- NbAs (P4/nmm): PBEsol (remark: without LO-TO splitting) highest Γ-point phonon frequency 238 cm^-1 [experiment: NbAs (non-centrosymmetric body-centred tetragonal (NbAs type), I41md): highest zone-centre phonon = 268.2 cm⁻¹ (single crystal, 300 K, polarized micro-Raman)]
- Au1 In1 S2 (R-3m), +1% uniaxial deformation along [0001]: HSE06 calculated energy gap 1.8 eV
- Rh2CuGe (P4/mmm): HSE06 (remark: without LO-TO splitting) highest Γ-point phonon frequency 273 cm^-1
- Sb1 Sc1 Se3 (P2<sub>1</sub>/m), -2% uniaxial deformation along [100]: HSE06+D3(BJ) cell volume per atom 25 Å³ per atom
- Al3 N4 Sc1 (R3m), biaxial ε<sub>∥</sub> = +1.5%, (0001) plane: r2SCAN+D3(BJ)-ATM energy difference ΔE with respect to the unstrained lattice 6.628 meV atom⁻¹, direction-averaged in-plane stress σ<sub>ip</sub> (positive for tension) 6.104 GPa
- Au1 F1 S1 Sr1 (P4/nmm): BEEF-vdW effective mass of electrons 0.33 m_e
- germanium(II) selenide (Cmcm): rVV10 (remark: without LO-TO splitting) highest Γ-point phonon frequency 289 cm^-1 [experiment: GeSe (gamma, hexagonal layered, P63mc): highest zone-centre phonon = 269 cm⁻¹ (Raman spectroscopy)]
- PtCu3Ag2 (P-3m1): r2SCAN density of states N(E) averaged over approximately E<sub>F</sub> ± 0.2 eV 0.317 states/eV per atom
- Al3 Cu3 Nb1 Ta1 (P4mm): HSE06 calculated energy gap 0.0 eV
- Cd5 S2 Se3 (R3m), biaxial ε<sub>∥</sub> = +0.5%, (0001) plane: HSE06 strain component in the direction normal to (0001) -0.415 %
- Al1 In1 P1 Sb1 (Pmc2<sub>1</sub>): PBEsol hole eff. mass (directional harmonic avg.) 0.177 m_e, Hill shear modulus 29.20 GPa, polycrystalline Young's modulus (Hill) 75.42 GPa, highest Gamma-point phonon wavenumber of the calculated cell 425.2 cm^-1, isotropic Poisson ratio (VRH) 0.291, H<sub>V</sub> (empirical estimate) 4.409 GPa
- Nb1 Pt3 (P4/mmm): r2SCAN Debye temperature from elastic constants 299.9 K
- Ga1 Mn6 Sn4 Zn1 (P6/mmm): r2SCAN calculated energy gap 0.0 eV
- C1 Ge1 Si1 (Imm2), +1.5% uniaxial deformation along [100]: PBEsol (remark: without LO-TO splitting) highest Γ-point phonon frequency 663 cm^-1
- Cu2 Mo1 Ru4 W1 (Amm2): PET-OMAD-S (machine-learned potential) B<sub>0</sub> 280 GPa
- Ga2 La1 Lu1 Zr1 (I-4m2): AM05 cell volume per atom 24 Å³ per atom
- Ga1 Si1 Ti1 (Cmcm), biaxial ε<sub>∥</sub> = +1.2%, (001) plane: SevenNet-0 (machine-learned potential) cell volume per atom 15 Å³ per atom
- SrLa2TiO6 (C2/m): HSE06 cell volume per atom 14 Å³ per atom
- Ca2NbN3 (C2/c): HSEsol (remark: without LO-TO splitting) highest Γ-point phonon frequency 789 cm^-1
- Ag1 Ti3 (P6<sub>3</sub>/mmc): SCAN+rVV10 formation energy 0.1 eV atom⁻¹
- LiHfPtGa (F-43m): TASK hole eff. mass (directional harmonic avg.) 0.532 m_e
- chalcopyrite magnesium germanium diphosphide: LDA formation energy -0.3 eV atom⁻¹
- Ir3 Li3 Si2 Sn1 Ti3 (Imm2), biaxial ε<sub>∥</sub> = +2.25%, (100) plane: HSE06 cell volume per atom 14 Å³ per atom
- elemental chlorine (P2<sub>1</sub>/c), at p = 4.5 GPa: LDA lowest optical phonon frequency at Γ (imaginary shown as negative) 91.15 cm^-1
- As1 Bi3 Pd4 Zr3 (I222): HSE06 formation energy -0.8 eV atom⁻¹
- In1 P1 S2 Se2 (C2): TM calculated energy gap 1.9 eV
- BaPbZr2O6 (Imm2): r2SCAN hole eff. mass (directional harmonic avg.) 1.224 m_e, highest Gamma-point phonon wavenumber of the calculated cell 795.6 cm^-1
- Co4 Ga3 Mn1 (R-3m), -3.6% (0001) biaxial strain, out-of-plane dimension fixed: SevenNet-0 (machine-learned potential) energy difference ΔE with respect to the unstrained lattice 50.03 meV atom⁻¹, direction-averaged in-plane stress σ<sub>ip</sub> (positive for tension) -20.80 GPa
- B2 Ga1 P2 Sb1 (P3m1): SevenNet-l3i5 (machine-learned potential) (remark: without LO-TO splitting) highest Γ-point phonon frequency 646 cm^-1
- Al1 Fe4 Sn2 V1 (R-3m): r2SCAN mass density 8.641 g cm⁻³, mean nearest-neighbour (NN) spacing 2.544 Å, a 4.176 Å, c lattice constant 20.56 Å, average nearest-neighbor distance at the 8-coordinate Sn site 2.562 Å
- InGa5AlSb7 (R3m): PET-MAD-S 1.6 (machine-learned potential) lowest optical phonon frequency at Γ (imaginary shown as negative) 23.55 cm^-1
- Co3 Ru1 Sc2 (R-3m): MACE-MPA-0 (machine-learned potential) cell volume per atom 14 Å³ per atom